First-principles data

Task: estimate the AM05 result for NaFe$_{2}$Sb$_{2}$ in I4/mmm, #139.
Answer: net spin moment 0.83 μB per atom

Task: estimate the MS-PBEl result for VSn$_{2}$PtSe$_{8}$ in P3m1, #156.
Answer: net spin moment 0.11 μB per atom

As measured, unstrained Mn2Ga5 (P4/mbm) has a saturation moment per atom of 0.3871 μB (magnetisation measurement).
Task: estimate the DFT-HSE06 result for Mn$_{2}$Ga$_{5}$ in P4/mbm, #127 (biaxially strained by -1.5% in the (001) plane).
Answer: net spin moment 0.94 μB per atom

Q: What does PBEsol+SOC give for VNi in I4$_{1}$/amd, #141?
A: The net spin moment is 0.55 μB per atom.

Q: What does DFT-PBEsol give for Ca$_{5}$CrSe$_{6}$ in C2/m, #12?
A: The net spin moment is 0.33 μB per atom.

Task: estimate the DFT-PBEsol result for Li$_{2}$NiBr$_{5}$ in Cm, #8.
Answer: net spin moment 0.00 μB per atom

Task: estimate the TM result for W3Ni in Pm-3n (on the lattice of Cr3Ni).
Answer: net spin moment 0.00 μB per atom

Q: What does r²SCAN+rVV10 give for Mn$_{3}$Al in P6$_{3}$/mmc, #194 (remark: not the ground state)?
A: The net spin moment is 2.54 μB per atom.

Q: What does vdW-DF-cx give for MnCo2Pt8 in C2/m?
A: The net spin moment is 0.84 μB per atom.

Task: estimate the DFT (LDA) result for FeCo$_{4}$Cu$_{3}$ in Pmmm, #47 (biaxially strained by +3% in the (100) plane).
Answer: net spin moment 1.14 μB per atom

Task: estimate the DFT-HSE06 result for χ-WCo$_{3}$ (biaxially strained by +1.6% in the (10-10) plane).
Answer: net spin moment 0.79 μB per atom

Q: What does DFT-HSE06 give for Fe$_{5}$Pb in P4/mmm, #123 (magnetic ordering: ferromagnetic)?
A: The net spin moment is 2.42 μB per atom.

Task: estimate the DFT-PBEsol result for Fe5Co2Pt in F222 (on the lattice of Fe5Co2Ni) (remark: doubtful).
Answer: net spin moment 1.79 μB per atom

Q: What does HISS give for FeI$_{3}$ (iron(III) iodide) in R-3, #148?
A: The net spin moment is 1.25 μB per atom.

Task: estimate the DFT-PBEsol result for Mn2NiMoO6 in R3 (at 6 GPa) (remark: doubtful).
Answer: net spin moment 0.59 μB per atom

Q: What does DFT-PBEsol give for Mn2SeTe in Pmmn (remark: not the ground state)?
A: The net spin moment is 2.10 μB per atom.

Task: estimate the DFT-HSE06 result for α-nickel molybdate in C2/m, #12 (biaxially strained by +1.6% in the (100) plane).
Answer: net spin moment 0.33 μB per atom

Q: What does DFT (LDA) give for MnFe$_{5}$Ga$_{4}$ in P4/mmm, #123 ([100]–[001] shear strain: +1.12%)?
A: The net spin moment is 0.42 μB per atom.

Q: What does PBEsol+SOC give for YbMn$_{2}$Sn$_{2}$ in I4/mmm, #139 (remark: not the ground state; 4f moments left out)?
A: The net spin moment is 0.96 μB per atom.

Task: estimate the MS1 result for orthorhombic MnCoSi in Pnma (+3% biaxial strain in the (001) plane, other dimensions held).
Answer: net spin moment 1.31 μB per atom

Task: estimate the r²SCAN+rVV10 result for Ti$_{2}$VMoSe$_{8}$ in Cm, #8.
Answer: net spin moment 0.09 μB per atom

Q: What does DFT-PBEsol give for Sr$_{2}$CuF$_{6}$ in Cmce, #64 (under uniaxial strain of +1% in the [100] direction, other dimensions fixed)?
A: The net spin moment is 0.11 μB per atom.

Task: estimate the PBEsol+SOC result for CsRb$_{2}$RhO$_{4}$ in I-4m2, #119.
Answer: net spin moment 0.25 μB per atom

Q: What does WC give for W$_{2}$FeB$_{2}$ in P4/mbm, #127 (uniaxial [001] strain of +1.5%)?
A: The net spin moment is 0.33 μB per atom.